Computed values

We ran PBEsol, at 300 K with vibrations on fcc ScH₂ and found that its atomic volume at 300 K with phonon contributions (PBEsol) is 9.10 Å³/atom. Experiment gives ScH2 (Fm-3m) a volume of 9.12 Å³/atom (diffraction).

When CaN₈ (space group P4/mmm) is calculated with r2SCAN, the formation energy per atom is -0.14 eV per atom.